Simulation summary

* rutile-type zirconium oxide (No. 136), (100) surface, 12.3 Å thick layer: PW91 theoretical smallest direct gap 3.669 eV [observed: bulk ZrO2 (monoclinic, P21/c): smallest direct gap 5.3 eV (electron energy loss spectroscopy)]
* ordered In0.2Al0.8As0.8Sb0.2 (No. 44), (010) surface, 8.2 Å thick layer: PBE+D4 theoretical smallest direct gap 1.255 eV
* demicheleite-(I) (BiSI) (Pnma), (010) surface, 8.4 Å film: PBE0@PBE theoretical smallest direct gap 3.771 eV [observed: bulk BiSI (Pnma): smallest direct gap 1.63 eV (room-temperature photoluminescence peak)]
* ordered Ga0.5Al0.5N (No. 156), (11-20) surface, 4.8 Å thick layer: LDA theoretical smallest direct gap 1.466 eV